Calculated properties

We ran HISS on ordered Ga$_{0.8}$Al$_{0.2}$P (I$\bar{4}$) (remark: without LO-TO splitting) and found that its top zone-centre optical mode is 451 1/cm.

We ran r²SCAN on the Ti-Ag compound TiAg$_{5}$ (P$\bar{6}$2m) (in the unit cell of ScAg$_{5}$) and found that its N(E) within ~0.2 eV of E$_{F}$ is 0.820 states/eV per atom, its direction-averaged Drude plasma frequency is 4.069 eV, its Drude ħω_p (ab-plane component) is 4.237 eV, its ħω_p,c is 3.710 eV, its (ρλ)_avg over directions is 11.53 10⁻¹⁶ Ω m² and its in-plane ρ$_{0}$ × λ (⊥ c) is 11.52 10⁻¹⁶ Ω m².

When TiSe (P63/mmc) is measured, the volume is 17.06 Å³/atom (diffraction). We ran r²SCAN on titanium monoselenide (TiSe) (P6$_{3}$/mmc) and found that its volume is 17.2 A^3/atom.

When GaAl2N3 (alloy, P63mc) is measured, the band gap is 4.87 eV (film, optical transmittance and reflectance). We ran r²SCAN on GaAl$_{2}$N$_{3}$ (gallium aluminum nitride) (P6$_{3}$mc) (12 GPa) and found that its calculated energy gap is 4.15 eV.

When In3AlP3As (Amm2) (-2.4% biaxial strain in the (010) plane) is calculated with r²SCAN, the volume is 24.2 A^3/atom.

We ran vdW-DF-cx on Fe2Co3Sn (P-3m1) (remark: doubtful: it includes the strain energy of another functional's geometry) and found that its enthalpy of formation is 0.04 eV atom⁻¹.

We ran r²SCAN on the Rh-Cu-Ga compound Rh$_{3}$CuGa$_{2}$ (P$\bar{3}$m1) (remark: without LO-TO splitting) and found that its top zone-centre optical mode is 243 1/cm.

We ran LDA on the Zr-Ru-Hg compound Zr$_{2}$RuHg (P4/mmm) and found that its enthalpy of formation is -0.52 eV atom⁻¹.

When La2Au2S5O (P1) is calculated with r²SCAN, the enthalpy of formation is -1.38 eV atom⁻¹.

When ordered YAl$_{0.5}$In$_{0.5}$O$_{3}$ (P2$_{1}$/c) is calculated with MACE-MPA-0+D3(BJ) (machine-learned potential), the frequency of the lowest Γ-point optical mode (negative values denote imaginary frequencies) is 95.52 1/cm.

When HfZr$_{2}$S$_{2}$Se$_{4}$ (P3m1) (-1.5% equibiaxial strain in (0001)) is calculated with rVV10, the frequency of the lowest Γ-point optical mode (negative values denote imaginary frequencies) is 20.56 1/cm.

We ran HSE06 on Mg3MnSe2Te2 (R3m) (remark: not the ground state) and found that its highest spin moment of any atom is 4.650 μB.

Experimentally, Cu2CdSnS4 (tetragonal, I-42m) at ambient pressure has a band gap of 1.4 eV. We ran HSE06 on stannite copper cadmium tin sulfide (6 GPa) and found that its calculated energy gap is 1.32 eV.

When PbSb2O6 (C2/m) is calculated with PBEsol+U, the hole conductivity effective mass (directional harmonic mean) is 0.957 m0.

We ran LDA on SrCa$_{2}$Te$_{3}$ (strontium calcium telluride) (P$\bar{3}$m1) and found that its hole conductivity effective mass (directional harmonic mean) is 0.276 m0.

We ran LDA on ordered Sn$_{0.1}$Ge$_{0.2}$Si$_{0.7}$ (R3m) (remark: doubtful: it includes the strain energy of another functional's geometry) and found that its enthalpy of formation is 0.06 eV atom⁻¹.

Measurements on unstrained SnCu (P63/mmc) find a volume of 19.33 Å³/atom (diffraction). When NiAs-type SnCu (-1.2% equibiaxial strain in (10$\bar{1}$0)) is calculated with TM, the volume is 17.9 A^3/atom.

We ran DD-PBE0 on Ca$_{2}$AsF (Pmmn) and found that its calculated lowest direct band-gap energy E$_{dir}$ is 1.993 eV.

When rhombohedral CsIrS2 (R3m, no. 160) is calculated with LDA, the volume is 21.2 A^3/atom.

We ran r²SCAN on In2PdNi (P4/mmm) and found that its ρ is 10.01 g/cm³, its average nearest-neighbor distance ⟨d$_{NN}$⟩ is 2.771 angstrom, its unit cell dimension a is 4.543 angstrom, its cell length c is 3.175 angstrom and its average In-site bond length (12 nearest neighbors) is 2.912 angstrom.

We ran optB88-vdW on Rb$_{2}$CaThTe$_{4}$ (rubidium calcium thorium telluride) (P2/m) and found that its m$_{e}$* is 0.70 m0.

When Sr$_{2}$Li$_{2}$CoO$_{2}$S$_{2}$ (I4/mmm) (under uniaxial strain of -0.75% in the [001] direction) is calculated with PBEsol, the strain averaged over the two transverse directions is 0.172 %.

When PbCd$_{2}$S$_{2}$Se (Cmc2$_{1}$) is calculated with PET-MAD-S 1.6 (machine-learned potential), the Hill shear modulus is 5.56 GPa, the isotropic Young's modulus in the Voigt–Reuss–Hill (VRH) scheme is 16.00 GPa, the Poisson's ratio (Hill) is 0.440, the polycrystalline longitudinal sound velocity is 3.061 km s⁻¹, the polycrystalline transverse sound velocity is 1.005 km s⁻¹ and the elastic Debye temperature θ$_{D}$ is 110.9 K.

We ran PBEsol on BaCa$_{2}$F$_{6}$ (barium calcium fluoride) (Immm) (in the unit cell of BaPb$_{2}$F$_{6}$) and found that its calculated energy gap is 6.17 eV.

In experiments on YTaO4 (M' monoclinic, P2/c), the density is 7.55 g/cm³ (lightly doped phosphor). In experiments on YTaO4 (P2/c), a = 5.108 Å (powder XRD, on the paper's own axes). We ran r²SCAN on M'-type yttrium tantalate (+1% equibiaxial strain in (100)) and found that its unit cell dimension a is 5.083 angstrom, its lattice constant b is 5.514 angstrom, its cell length c is 5.358 angstrom, its ρ is 7.433 g/cm³, its average nearest-neighbor distance ⟨d$_{NN}$⟩ is 1.977 angstrom and its shortest Y–X distance (X in the first shell) is 2.288 angstrom.

When the Sr-Ca-La-Au compound SrCaLa$_{2}$Au (P4/mmm) is calculated with MACE-MPA-0 (machine-learned potential) (remark: without LO-TO splitting), the top zone-centre optical mode is 191 1/cm.

When SnVAsO$_{6}$ (P312) is calculated with SOGGA (remark: not the ground state), the enthalpy of formation is -1.70 eV atom⁻¹.

We ran rSCAN on ordered TiPtGe$_{0.5}$Si$_{0.5}$ (R3m) and found that its volume is 17.2 A^3/atom.

We ran HSE06 on the Ta-Nb compound TaNb$_{2}$ (Cmcm) and found that its volume is 17.9 A^3/atom.

We ran PBEsol on the Pt-Ti-Cu-Al compound PtTiCuAl$_{3}$ (Pmm2) and found that its frequency of the lowest Γ-point optical mode (negative values denote imaginary frequencies) is 131.7 1/cm, its total EPC strength λ is 0.272 and its electronic MFP λ$_{e}$ (T = 300 K) is 6.902 nm.

We ran r²SCAN on ordered Mg$_{0.25}$Zn$_{0.75}$S$_{0.25}$Te$_{0.75}$ (Pmm2) and found that its ρ is 4.858 g/cm³, its average nearest-neighbor distance ⟨d$_{NN}$⟩ is 2.514 angstrom, its unit cell dimension a is 4.272 angstrom, its lattice constant b is 8.466 angstrom, its cell length c is 6.004 angstrom and its mean interatomic distance between magnesium and its 4 nearest neighbouring atoms is 2.637 angstrom.

We ran GFN1-xTB (tight binding) on In3Al2P5 (I-4m2) (-2% biaxial strain in the (001) plane) and found that its volume is 24.0 A^3/atom.